compound  space group  case  functional  remark  result  measured
ZnO  P42/mnm  +3% biaxial strain in the (001) plane  PET-MAD-S 1.6 (machine-learned potential)  -  volume 13 Å³/atom  unstrained ZnO (P63mc): volume = 11.80 Å³/atom (diffraction)
MoS₂  -  two-dimensional crystal  PBE  -  density of states within about 0.2 eV of the Fermi level 0.428 states/eV per atom; mean in-plane Young's modulus of the sheet 89.54 N/m  -
ordered LuTa₀.₅Nb₀.₅O₄  Immm  -  PBE  -  formation energy -3.1 eV/atom  -
zinc-blende Si₀.₅Ge₀.₅  -  -  SCAN  -  energy relative to the Imm2 structure 11.45 meV/atom  -
SnCdSSe  Pmm2  -  PBE  -  hole mass (harmonic mean over directions) 0.712 m_e  -
LiAgH₃  R3c  -  PBE  -  formation energy 0.1 eV/atom  -
TiMoSe₄  P6̄m2  -0.75% uniaxial strain along [0001]  PBE+D3(BJ)  -  theoretical band gap 0.0 eV  -
cubic InP  F4̄3m  -  GFN1-xTB (tight binding)  -  bulk modulus 68 GPa  bulk modulus = 71 GPa (from measured elastic constants)
ordered Si₀.₅Sn₀.₅  I4̄m2  -  r²SCAN  -  density of states within about 0.2 eV of the Fermi level 0.388 states/eV per atom; mean Fermi velocity 12.63 10⁵ m/s  -
TaNbN2  P2/m  -  PET-OMAD-S (machine-learned potential)  -  shear modulus (Hill average) 128.1 GPa; Young's modulus (Hill average) 337.1 GPa; Poisson's ratio (Hill average) 0.316; longitudinal speed of sound in a polycrystal 6.315 km/s; transverse speed of sound in a polycrystal 3.275 km/s; elastic Debye temperature 498.5 K  -
CuPb₃O₄  Fmm2  -  rev-vdW-DF2  -  volume 19 Å³/atom  -
MgSiNSb  P3m1  -2% uniaxial strain along [0001]  HSE06  -  theoretical band gap 1.0 eV  -
RuNi₂Ga  Fm3̄m  at 12 GPa  LAK  -  magnetic moment 0.6 μB/atom  -
ZnSnAs₂  P4̄m2  on the lattice of ZnSnP2  optB88-vdW  -  lowest optical phonon at the zone centre (negative if imaginary) 42.96 cm⁻¹  -
ZnSiF₆  P4/mmm  -  LDA  -  volume 14 Å³/atom  -
Ga₃N₂Sb  P3m1  +2.25% biaxial strain in the (0001) plane  LDA+SOC  doubtful: the k-mesh, or the interpolation on it, may be too coarse  density of states within about 0.2 eV of the Fermi level 0.190 states/eV per atom  -